DFT results

## ZrMo2 Laves phase
DFT (r2SCAN) results
remark: doubtful; without LO-TO splitting
highest zone-center phonon frequency: 324 cm⁻¹

## ZrNi4Au4 (I4/mmm)
PET-OMat-S (machine-learned potential) results
remark: without LO-TO splitting
highest zone-center phonon frequency: 202 cm⁻¹

## FeCu3Ni3 (I4mm)
EAM (force field) results
remark: without LO-TO splitting
highest zone-center phonon frequency: 298 cm⁻¹

## Al8P4As3Sb (P3m1)
MACE-MPA-0 (machine-learned potential) results
remark: without LO-TO splitting
highest zone-center phonon frequency: 440 cm⁻¹

## In4AlN5 (Cm)
PET-OMat-S+D3(BJ) (machine-learned potential) results
remark: without LO-TO splitting
highest zone-center phonon frequency: 661 cm⁻¹

## Ru2CoPt4Cu (P4/mmm)
PET-OMat-S (machine-learned potential) results
remark: without LO-TO splitting
highest zone-center phonon frequency: 217 cm⁻¹

## RbTlLi2Cd2Te4 (C222)
hybrid DFT (HSE06) results
remark: without LO-TO splitting
highest zone-center phonon frequency: 300 cm⁻¹

## γ-ZrH (P42/mmc), +1.6% biaxial strain in the (001) plane, other dimensions held
DFT (r2SCAN) results
remark: without LO-TO splitting
highest zone-center phonon frequency: 1276 cm⁻¹

## BeMg2Se2Te (P3m1)
MACE-MPA-0 (machine-learned potential) results
remark: without LO-TO splitting
highest zone-center phonon frequency: 489 cm⁻¹

## ScAg4Sn (F-43m)
SevenNet-0 (machine-learned potential) results
remark: without LO-TO splitting
highest zone-center phonon frequency: 262 cm⁻¹

## Ti3TaCo4Ge4 (Pmm2)
MACE-MPA-0 (machine-learned potential) results
remark: without LO-TO splitting
highest zone-center phonon frequency: 293 cm⁻¹

## AgCuHgSiSe4 (I-4)
PET-OMAD-S (machine-learned potential) results
remark: without LO-TO splitting
highest zone-center phonon frequency: 395 cm⁻¹

## Cu2CoAl4 (P4/mmm)
DFT-PBEsol results
remark: without LO-TO splitting
highest zone-center phonon frequency: 355 cm⁻¹

## Hf5Al2C3 (R-3m)
MACE-MPA-0 (machine-learned potential) results
remark: without LO-TO splitting
highest zone-center phonon frequency: 574 cm⁻¹

## Be4OsGe (F-43m)
DFT-PBEsol results
remark: without LO-TO splitting
highest zone-center phonon frequency: 771 cm⁻¹

## H-type La2Si2O7 (P-1)
DFT-PBEsol results
remark: without LO-TO splitting
highest zone-center phonon frequency: 1005 cm⁻¹

## Sn2Si4C5Ge (Pmm2)
DFT-PBEsol results
remark: without LO-TO splitting
highest zone-center phonon frequency: 784 cm⁻¹

## CsNa2P (Fm-3m)
DFT (LDA) results
remark: without LO-TO splitting
highest zone-center phonon frequency: 148 cm⁻¹

## YbAs (Fm-3m)
MACE-MPA-0 (machine-learned potential) results
remark: without LO-TO splitting
highest zone-center phonon frequency: 151 cm⁻¹

## YSc2InC (P4/mmm)
SevenNet-0 (machine-learned potential) results
remark: without LO-TO splitting
highest zone-center phonon frequency: 419 cm⁻¹

## Pt3AgGa2 (P4/mmm)
DFT-PBEsol results
remark: without LO-TO splitting
highest zone-center phonon frequency: 228 cm⁻¹

## HfCuSn (Pnma)
SevenNet-0 (machine-learned potential) results
remark: without LO-TO splitting
highest zone-center phonon frequency: 207 cm⁻¹

## AlGeTaO6 (P4_2nm)
SevenNet-0 (machine-learned potential) results
remark: without LO-TO splitting
highest zone-center phonon frequency: 823 cm⁻¹

## CsMg2Cd2As3 (P-4m2)
PET-MAD-S 1.6+D3(BJ) (machine-learned potential) results
remark: without LO-TO splitting
highest zone-center phonon frequency: 271 cm⁻¹

## Ca2PtNi3 (R-3m)
HISS results
remark: without LO-TO splitting
highest zone-center phonon frequency: 239 cm⁻¹

## Nb3Pd (Pm-3n)
SevenNet-0 (machine-learned potential) results
remark: without LO-TO splitting
highest zone-center phonon frequency: 189 cm⁻¹

## TiMnFePt (F-43m)
rVV10 results
remark: without LO-TO splitting
highest zone-center phonon frequency: 241 cm⁻¹

## Ca3P2O8 (Cmce)
PET-OMat-S (machine-learned potential) results
remark: without LO-TO splitting
highest zone-center phonon frequency: 1000 cm⁻¹
observed: Ca3P2O8 (R-3m): highest zone-centre phonon 1095 cm⁻¹ (powder, Raman)

## TiAlBr6 (R-3)
PET-OMat-S (machine-learned potential) results
remark: without LO-TO splitting
highest zone-center phonon frequency: 272 cm⁻¹

## YTaO4 (P-4m2)
SevenNet-0 (machine-learned potential) results
remark: without LO-TO splitting
highest zone-center phonon frequency: 673 cm⁻¹
observed: YTaO4 (M fergusonite (monoclinic)): highest zone-centre phonon 825 cm⁻¹ (Raman-active modes only, Raman spectroscopy)

## C6H12N2Te4 (P-1)
PBEsol+D3(BJ) results
remark: without LO-TO splitting
highest zone-center phonon frequency: 3073 cm⁻¹

## WNi8 (I4/mmm)
MEAM (force field) results
remark: without LO-TO splitting
highest zone-center phonon frequency: 299 cm⁻¹